When rhombohedral HfCaO3 in R-3, No. 148 is calculated with HSEsol, the calculated minimum vertical band gap is 6.633 eV. We ran HSE06+D3 on a two-dimensional (2D) nanosheet of trigonal SrH2S2 in P-3m1, No. 164 (4 ML) and found that its calculated minimum vertical band gap is 4.835 eV and its harmonic mean of the directional hole effective masses is 0.803 m0. When the (100) surface of PtGeS in Pca21 (8.8 Å film) is calculated with DFT-LDA (remark: doubtful: the gap is so narrow that the bands may be crossed or inverted), the calculated minimum vertical band gap is 0.259 eV. When monoclinic La3NPSb in P21/m, No. 11 is calculated with HSE06 hybrid DFT, the calculated minimum vertical band gap is 0.200 eV. When monoclinic PbLi2GeS3Se in Cm, No. 8 is calculated with DFT-LDA, the calculated minimum vertical band gap is 2.052 eV. When a (11-20) surface slab of SnPbTe2 (roughly 9 Å in thickness, corresponding to a {110} face of the cubic parent) is calculated with HSE06 hybrid DFT, the calculated minimum vertical band gap is 1.029 eV. When rhombohedral Li2RbSbBr6 in R-3, No. 148 is calculated with HISS+SOC, the calculated minimum vertical band gap is 3.838 eV and the harmonic mean of the directional hole effective masses is 2.923 m0. We ran r²SCAN+D3(BJ) on a sheet of TaVMo2O11 in R3m (1 layer) and found that its calculated minimum vertical band gap is 1.697 eV. We ran HISS on a two-dimensional (2D) nanosheet of monoclinic Ga4In2Te5Se in Cm, No. 8 (1-layer-thick film) and found that its calculated minimum vertical band gap is 2.382 eV and its harmonic mean of the directional hole effective masses is 0.352 m0. We ran HSE06 hybrid DFT on the (11-20) face of trigonal AlGa3PSb3 in P3m1, No. 156 (10.5 Å thick film) and found that its calculated minimum vertical band gap is 1.558 eV. When rhombohedral AlInAsSb in R3m, No. 160 is calculated with HSE06 hybrid DFT, the calculated minimum vertical band gap is 0.343 eV. We ran HSE06 hybrid DFT on the (010) face of monoclinic Cd3Mg2S2Se3 in Cm, No. 8 (6.3 Å thick film) and found that its calculated minimum vertical band gap is 3.003 eV. When the (10-10) face of trigonal CdCaCs2I6 in P-3m1, No. 164 (7.1 Å thick film) is calculated with DFT-LDA, the calculated minimum vertical band gap is 2.572 eV. When a two-dimensional (2D) nanosheet of orthorhombic ordered SnS0.5Se0.5 in Pmc21, No. 26 (1-layer-thick film) is calculated with HSE06@PBE, the calculated minimum vertical band gap is 2.036 eV. We ran r²SCAN+D3(BJ) on the (001) face of monoclinic BiIrO4 in P21/c, No. 14 (3.7 Å thick film) and found that its calculated minimum vertical band gap is 0.878 eV. We ran r2SCAN meta-GGA on the (100) face of monoclinic HfCu2S3 in P21/m, No. 11 (18.1 Å thick film) and found that its calculated minimum vertical band gap is 0.709 eV. We ran HSE12s on the (11-20) face of trigonal ZrLaSbO6 in P312, No. 149 (8.1 Å thick film) and found that its calculated minimum vertical band gap is 4.528 eV. When O3-NiO2 is calculated with HSE12, the calculated minimum vertical band gap is 3.361 eV. When the (11-20) surface of BeCdZnTe3 in P3m1 (8.5 Å film) is calculated with HSE12, the calculated minimum vertical band gap is 2.992 eV. We ran HSE06 hybrid DFT on the (11-20) face of trigonal CdMgSSe in P3m1, No. 156 (6.3 Å thick film) and found that its calculated minimum vertical band gap is 3.348 eV. We ran HSE06 hybrid DFT on tetragonal CdAs2 in P41212, No. 92 and found that its calculated minimum vertical band gap is 1.501 eV. We ran HSE06 hybrid DFT on the (010) face of orthorhombic TiZr2GeO8 in Cmmm, No. 65 (10.0 Å thick film) and found that its calculated minimum vertical band gap is 2.457 eV. When the (010) surface of Na2Cu2ZrS4 in C2/m (3.7 Å film) is calculated with HSE12s, the calculated minimum vertical band gap is 3.362 eV. We ran HLE17 on orthorhombic InScTe3 in Cmc21, No. 36 and found that its calculated minimum vertical band gap is 0.862 eV. When the (110) surface of SnS2 in I-42d (6.1 Å film) is calculated with sX-LDA, the calculated minimum vertical band gap is 1.740 eV. Measurements on bulk SnS2 (CdI2 type (C6), P-3m1) find a smallest direct gap of 2.88 eV (direct transition, optical absorption). We ran HISS on the (001) face of monoclinic ZnSnGe2O6 in C2/c, No. 15 (10.6 Å thick film) and found that its calculated minimum vertical band gap is 3.944 eV. We ran HSE06 hybrid DFT on the (101) face of tetragonal ZnCu2I4 in I-42m, No. 121 (5.3 Å thick film) and found that its calculated minimum vertical band gap is 3.727 eV. In the lab, ZnCu2I4 (I-42m) shows a band gap of 3.1 eV (film, optical absorption). When the (100) face of tetragonal CaSrGe in P4/nmm, No. 129 (12.2 Å thick film) is calculated with GW (G0W0@r²SCAN), the calculated minimum vertical band gap is 0.718 eV. We ran HSE06 hybrid DFT on the (100) surface of BaPb2F5I in P4/nmm (12.0 Å film) and found that its calculated minimum vertical band gap is 4.176 eV. When the (010) face of monoclinic CdCu2GeSSe3 in Cm, No. 8 (12.0 Å thick film) is calculated with HSE06 hybrid DFT, the calculated minimum vertical band gap is 1.632 eV. When half-Heusler NiZrGe in F-43m, No. 216 is calculated with HSEsol+SOC, the calculated minimum vertical band gap is 1.337 eV and the harmonic mean of the directional hole effective masses is 0.485 m0. When a two-dimensional (2D) nanosheet of monoclinic ZrHf3S2Se6 in Pm, No. 6 (2 ML) is calculated with HSE06+D3, the calculated minimum vertical band gap is 1.312 eV.